Task: estimate the SevenNet-l3i5 (machine-learned potential) result for AgAsO₃ [R3m].
Answer: volume 16 Å³/atom
When AgAsO3 (Pca21) is measured, the volume is 13.57 Å³/atom (diffraction).

Q: What does PBEsol give for CaGa₂ [P6/mmm]?
A: The volume is 21 Å³/atom.